{"compound": "intermetallic LuRuSn", "space_group": "P4/nmm", "system": "constrained to the LaRuSn lattice", "method": "HSE", "calculated E_gap [eV]": 0.0}
{"compound": "AcCs₂LaS₃Se", "space_group": "Pm", "method": "GGA-PBEsol", "ΔHf [eV/atom]": -1.9}
{"compound": "F₃H₅Sr₄", "space_group": "P4̄3m", "method": "LDA", "bulk elastic modulus [GPa]": 56}
{"compound": "gallium aluminum nitride GaAl₂N₃", "space_group": "I4/mmm", "method": "HLE17", "calculated Eg (direct) [eV]": 3.835, "experiment": "GaAl2N3 (alloy, P63mc): band gap = 4.87 eV (film, optical transmittance and reflectance)"}
{"compound": "sodium aluminum tin sulfide NaAlSnS₄", "space_group": "I4̄", "method": "RPA@r2SCAN", "ΔHf [eV/atom]": -1.1}
{"compound": "hafnium zirconium vanadium nitride HfZrVN₃", "space_group": "P6̄m2", "method": "PET-MAD-S 1.6 (machine-learned potential)", "G_Hill [GPa]": 177.6, "E_Hill [GPa]": 436.1, "elastic tensor component C11 [GPa]": 514.2, "elastic tensor component C12 [GPa]": 153.1, "elastic tensor component C13 [GPa]": 115.2, "elastic tensor component C33 [GPa]": 608.8}
{"compound": "gold tin antimonide AuSnSb", "space_group": "P3m1", "method": "r²SCAN", "ΔHf [eV/atom]": 0.0}
{"compound": "intermetallic MnAu₅", "space_group": "P6̄2m", "method": "TM", "electronic density of states near the Fermi level (within about 0.2 eV) [states/eV per atom]": 0.411, "spin polarization near the Fermi level [%]": -28.73, "largest atomic spin magnetic moment [μB]": 4.044}